DFT results

formula  space group  system  method  remark  result  measured
intermetallic ScRu  Pm-3m, No. 221  at the lattice parameters of ScAg  GGA-PBEsol  -  mean distance to the nearest neighbour 2.930 Å; mean distance from the Ru site to its 8 nearest neighbours 2.930 Å  -
intermetallic TiTaW2  P4/mmm, No. 123  -  GGA-PBEsol  without LO-TO splitting  top optical phonon 269 cm⁻¹  -
intermetallic BaAu2  P6/mmm, No. 191  -  GGA-PBE  -  density of states within about 0.2 eV of the Fermi level 0.316 states/eV per atom; mean Fermi velocity 6.808 10⁵ m/s  -
intermetallic MoCoAgCu  F-43m, No. 216  -  EAM (force field)  -  volume 14.3 Å³ per atom  -
scandium indium aluminum nitride ScInAl2N4  R3m, No. 160  -  GGA-PBEsol  -  bulk modulus 223 GPa  -
β-Cu2BaS2  -  under biaxial strain of +3% in the (001) plane, other dimensions fixed  GGA-PBEsol  -  calculated band gap 0.34 eV  unstrained Cu2BaS2 (phase not stated): band gap = 2.3 eV
wurtzite ZnSe  P63mc  -  GGA-PBE  -  volume 23.7 Å³ per atom  volume = 22.39 Å³/atom (diffraction)
Al2ZnO4 spinel  -  uniaxial strain ε = +0.8% along [001]  GLLB-SC  -  calculated smallest direct gap 6.708 eV  -
cubic BAs  F-43m, No. 216  -  PBE+D3(BJ)  -  volume 13.6 Å³ per atom  volume = 13.63 Å³/atom (diffraction)
wurtzite CdSe  P63mc  at 1 GPa  Stillinger-Weber (force field)  -  volume 27.2 Å³ per atom  CdSe (P63mc) at ambient pressure: volume = 28.05 Å³/atom (diffraction)
PtS  P42/mmc  -  GFN1-xTB (tight binding)  doubtful: it relaxed to a cell whose proportions differ from the given one's by over 8%  volume 18.6 Å³ per atom  volume = 18.36 Å³/atom (diffraction)
lanthanum bismuth antimonide La2BiSb  P4/mmm, No. 123  -  PET-OMAD-S (machine-learned potential)  -  volume 35.0 Å³ per atom  -
Na2PbO2  I4/mmm  -  SevenNet-l3i5 (machine-learned potential)  -  lowest optical phonon at the zone centre (negative if imaginary) -101.3 cm⁻¹  -
Sc2GaN3  Immm  -  PET-OMat-S+D3(BJ) (machine-learned potential)  -  energy of formation -1.44 eV per atom  -
stannite ZnCu2GeS4  -  -  optB88-vdW  -  volume 19.4 Å³ per atom  -
Al2AsP  P-4m2  -  PET-OMat-S+D3(BJ) (machine-learned potential)  -  mean lattice thermal conductivity at 300 K 55.01 W/(m K); lattice thermal conductivity across the c axis at 300 K 58.12 W/(m K); lattice thermal conductivity along the c axis at 300 K 48.80 W/(m K); mean lattice thermal conductivity at 300 K with a single isotope of each element 55.01 W/(m K)  -
B3 AlP  -  +1% biaxial strain parallel to (001)  GGA-PBEsol  without LO-TO splitting  top optical phonon 430 cm⁻¹  unstrained AlP (zincblende, F-43m): zone-centre TO phonon = 440 cm⁻¹
Cu4Br3Cl  P-43m, No. 215  -  PET-OMAD-S (machine-learned potential)  -  energy of formation -0.33 eV per atom  -
β-tin Ge  I4_1/amd, No. 141  -  GGA-PBEsol  -  longitudinal speed of sound in a polycrystal 4.536 km/s; transverse speed of sound in a polycrystal 2.521 km/s; elastic Debye temperature 316.9 K  Ge (Fd-3m): longitudinal speed of sound = 5.18 km/s (293 K), transverse speed of sound = 3.18 km/s (298 K, quasi-isotropic); Ge (diamond, Fd-3m): Debye temperature = 374 K (300 K)
indium gallium aluminum nitride InGaAlN3  P3m1, No. 156  -  LAK  doubtful  hole mass (harmonic mean over directions) 0.511 m_e  -
lanthanum copper silicide LaCuSi  P6_3/mmc, No. 194  -  GGA-PBEsol  -  volume 20.7 Å³ per atom  volume = 21.41 Å³/atom (diffraction)
zinc-blende GaAs  F-43m  -  HSE03  -  calculated smallest direct gap 1.242 eV  band gap = 1.4 eV (zincblende)
C15 W2Zr  -  -0.5% biaxial strain parallel to (110)  GGA-PBEsol  -  electron-phonon coupling constant λ 0.218; electrons' mean free path at 300 K 14.12 nm  -
barium telluride BaTe3  P-42_1m, No. 113  -  LDA  doubtful: the cells may differ in a second way, such as a distortion that only some of them made, so their differences needn't come from the stated change  calculated band gap 0.61 eV  -